compound & space group & system & method & remark & result & experiment \\
\hline
PtAu & Fd-3m & - & EAM (force field) & - & volume 17.1 Å³ per atom & - \\
AlN & Fm-3m & - & GW (G₀W₀@PBE) & - & calculated Eg 6.04 eV & AlN (wurtzite, P63mc): band gap = 6.2 eV (298 K) \\
ordered Cd₀.₇₅Zn₀.₂₅Se & P4̄3m, No. 215 & on the lattice of Cd3ZnS4 & PBE & without LO-TO splitting & top zone-centre optical mode 240 cm^-1 & - \\
ordered CuCl₀.₂₅I₀.₇₅ & Cm, No. 8 & at 2 GPa & GFN1-xTB (tight binding) & - & conduction-band effective mass 0.22 m_e & - \\
ordered In₀.₇₅Ga₀.₂₅S & - & 2D sheet, -0.5% biaxial strain in its plane & PBEsol & - & mean nearest-neighbour (NN) spacing 2.442 angstrom; vertical height h between the lowest and highest atoms 5.168 angstrom; largest Ga–ligand distance in the first coordination shell 2.627 angstrom & - \\
ordered CdS₀.₂Te₀.₈ & R3m, No. 160 & - & PBE & - & ρ_calc 5.378 g/cm³; mean nearest-neighbour (NN) spacing 2.773 angstrom; length of lattice vector a 4.586 angstrom; unit-cell parameter c 56.18 angstrom; mean bond length between the Cd site and its 4 nearest neighbours 2.811 angstrom & - \\
ordered Ga₀.₂₅Al₀.₇₅N & Cm, No. 8 & - & PBEsol & - & calculated minimum direct band gap 3.456 eV & Ga0.25Al0.75N (alloy, wurtzite, P63mc): band gap = 5.25 eV (film, 300 K, deep-UV photoluminescence) \\
lead hafnium titanium oxide (Pb₂HfTiO₆) & I4/m, No. 87 & +1.5% uniaxial strain along [100] & PBE & - & volume 13.4 Å³ per atom & - \\
Si₄CGe₃ & Amm2, No. 38 & -0.8% uniaxial strain along [010] & GFN1-xTB (tight binding) & - & volume 19.6 Å³ per atom & - \\
silver lithium oxide (AgLiO) & P4/mmm, No. 123 & at 2.5 GPa & PBE & - & calculated Eg 0.00 eV & - \\
GeSb2Se2Te2 & R-3m & at 2 GPa & PBEsol & - & density of states N(E) averaged over approximately EF ± 0.2 eV 0.444 states/eV per atom & - \\
InGa₂P₂Sb & Imm2, No. 44 & - & PBE & - & bulk modulus B 56 GPa & - \\
Mg2Zn3O5 & C2/m & +4.5% shear strain between [010] and [100] & rigid-ion Morse (force field) & - & energy difference ΔE with respect to the unstrained lattice 6.763 meV atom⁻¹; shear stress τ 5.216 GPa & - \\
In₂Ga₂SSe₃ & P3m1, No. 156 & - & PBE+D3(BJ) & - & length of lattice vector a 3.847 angstrom; unit-cell parameter c 16.26 angstrom; ρ_calc 5.086 g/cm³; mean nearest-neighbour (NN) spacing 2.542 angstrom & - \\
Ir4CoCu4Al7 & Cmm2 & -1.5% biaxial strain in the (100) plane & LDA & - & volume 12.6 Å³ per atom & - \\
Fe₈Co₇Pd intermetallic & P4/mmm, No. 123 & - & EAM (force field) & - & VRH shear modulus G 63.74 GPa; modulus of elasticity (Hill average) 171.4 GPa; elastic tensor component C11 223.2 GPa; elastic tensor component C12 168.9 GPa; elastic tensor component C13 168.7 GPa; elastic tensor component C33 200.5 GPa & - \\
Ge₂Al₂Te₅ & P3̄m1, No. 164 & -1.2% biaxial strain in the (0001) plane & LDA & - & volume 25.4 Å³ per atom & - \\
iron(II) sulphate & Pnma, No. 62 & +2% uniaxial strain along [001] & MACE-MPA-0 (machine-learned potential) & - & volume 12.6 Å³ per atom & unstrained FeSO4 (Pnma): volume = 11.81 Å³/atom (293 K, diffraction) \\
cobalt nickel silicide (Co₃NiSi₈) & R3̄m, No. 166 & -3% uniaxial strain along [1-100] & PBEsol & - & density of states N(E) averaged over approximately EF ± 0.4 eV 0.274 states/eV per atom & - \\
BaSrCu2O4 & Amm2 & - & MACE-MPA-0 (machine-learned potential) & - & E_form -1.80 eV atom⁻¹ & - \\
Cd₂Zn₂S₃Se & P3m1, No. 156 & +0.5% uniaxial strain along [0001] & MACE-MPA-0 (machine-learned potential) & - & volume 24.2 Å³ per atom & - \\
ordered Mg₀.₅Zn₀.₅O & R3m, No. 160 & - & PBEsol & - & conduction-band effective mass 0.24 m_e & - \\
Mg₂SnSiN₄ & I4̄, No. 82 & +2% biaxial strain in the (001) plane, other dimensions held & PET-OMAD-S (machine-learned potential) & - & energy difference ΔE with respect to the unstrained lattice 9.264 meV atom⁻¹; average of the two in-plane principal stresses (tension taken as positive) 5.780 GPa & - \\
palladium niobium selenide (PdNb₂Se₆) & - & 2D sheet & r2SCAN & - & vacuum work function 5.33 eV & - \\